Simulation summary

Calculations on a Cl-for-S substitution (3-fold site) in Mo₃S₄ in R-3, #148 (1 in every 16 substituted) with PBEsol yield a substitution energy of -0.42 eV.
Calculations on the (100) surface of YIr2GaSi in P4/nmm (10.2 Å film) with HSE06 yield a density of states within about 0.2 eV of the Fermi energy of 0.469 states/eV per atom.
Calculations on Cr₅Al in Cmmm, #65 with r2SCAN (remark: doubtful) yield a largest on-site spin moment of 2.746 μ_B.
Calculations on Ba₄Se₃Te in Pmmm, #47 with r2SCAN yield a lattice parameter a of 4.766 Å, a lattice constant b of 6.769 Å, a lattice parameter c of 9.558 Å, a ρ of 4.921 g/cm^3, a mean nearest-neighbor separation of 3.337 Å and an average distance d_avg from Ba to the 6 nearest atoms of 3.379 Å.
With r2SCAN, we obtain for a neutral Ir-site vacancy (14-fold site) in V₃Ir₄Al₈ in Pm-3m, #221 (vs. pure elements, 30 atoms/cell) (remark: doubtful: the run may have ended in a false, metastable or unconverged electronic or spin state) an E_form of 5.05 eV.
With HSE06, we obtain for a neutral As-on-Al antisite (next to 1 As and 3 P) in Ga₄Al₃P₃As₄ in Cm, #8 (28-atom simulation cell) a calculated widest band gap in the vicinity of the Fermi level of 0.593 eV and a calculated ε(lowest unoccupied) − ε(highest occupied) of 0.593 eV.
With vdW-DF-cx, we obtain for ScCoP in Pnma a density of states within about 0.4 eV of the Fermi energy of 0.704 states/eV per atom.
Calculations on a neutral Nb vacancy in Nb2CuSn in P4/mmm (32-atom cell, from the pure elements) with SevenNet-0 (machine-learned potential) yield an E_form of 1.12 eV.
Calculations on a Ga-for-Mg substitution in periclase (magnesium oxide) (3.7% Ga substitution) with HSE06 (remark: doubtful) yield a cell spin magnetic moment of 1 μ_B and a largest on-site spin moment of 0.422 μ_B.
Calculations on a Hf-for-Nb substitution (4-fold site) in pentaniobium trisilicide in Fmmm, #69 (1 in every 20 substituted) with v2-sregTM yield a density of states within about 0.4 eV of the Fermi energy of 0.387 states/eV per atom.
With PBEsol, we obtain for the rhenium trioxide (10-10) surface in P6/mmm, #191 (6.2 Å thick) a calculated Eg of 0.00 eV. In the lab, bulk ReO3 (Pm-3m) shows a band gap of 0 eV (a metal, no gap).
Calculations on the (110) surface of TaMn5Al4 in P4/mmm (8.4 Å film) with HSE06 yield a magnetic moment per atom of 1.55 Bohr magnetons per atom.
Calculations on the Sc₄Ru₂ZnGa (11-20) surface in R-3m, #166 (9.1 Å thick) with r2SCAN yield a density of states within about 0.2 eV of the Fermi energy of 0.681 states/eV per atom.
Calculations on the LuBiO₂ (11-20) surface in R-3m, #166 (5.1 Å thick) with HSE06 (remark: doubtful: it includes the strain energy of another functional's geometry) yield a specific surface energy of 0.99 J m⁻².
Calculations on a Sb-for-Ge substitution (site 2 of 2) in BaCaRh₂Ge₂ in P4mm, #99 (1 in every 8 substituted) with r2SCAN-L (remark: doubtful: it includes the strain energy of another functional's geometry) yield a substitution energy of 0.03 eV.
Calculations on the MnRuNiAl (110) surface in F-43m, #216 (8.2 Å thick) with r2SCAN yield an electron work function of 4.63 eV.
Calculations on a neutral Fr-site vacancy (7-fold site) in Fr₂Se₃ in Cc, #9 (30-atom simulation cell) with r2SCAN yield a calculated widest band gap in the vicinity of the Fermi level of 0.991 eV and a calculated ε(lowest unoccupied) − ε(highest occupied) of 0.000 eV.
With r2SCAN, we obtain for In₂S₅ in Cc, #9 a lattice parameter a of 4.026 Å, a lattice constant b of 15.26 Å and a lattice parameter c of 11.20 Å.
Calculations on O substituting for N in Ca4Sn2N in I41/amd (1 in 4) with PBEsol yield a substitution energy of -3.32 eV.
Calculations on the TaIr₃ (0001) surface in R-3m, #166 (11.1 Å thick) with r2SCAN yield a specific surface energy of 2.83 J m⁻².
With PBEsol, we obtain for Y substituting for Ti in Ti3Al in P63/mmc (1 in 18) a substitution energy of 1.25 eV.
Calculations on a neutral In vacancy (next to 3 As and 1 Sb) in In4NAs2Sb in R3m (32-atom cell) with r2SCAN yield a density of states within about 0.4 eV of the Fermi energy of 0.280 states/eV per atom.
Calculations on TiPt₄ in Imma, #74 with r2SCAN yield a lattice parameter a of 3.956 Å, a lattice constant b of 5.487 Å, a lattice parameter c of 14.23 Å, a ρ of 17.81 g/cm^3, a mean nearest-neighbor separation of 2.678 Å and a shortest interatomic distance of 2.646 Å.
Calculations on the (100) surface of La2Pt2In in P4/mbm (7.8 Å film) with PBEsol (remark: doubtful) yield a density of states within about 0.2 eV of the Fermi energy of 0.677 states/eV per atom.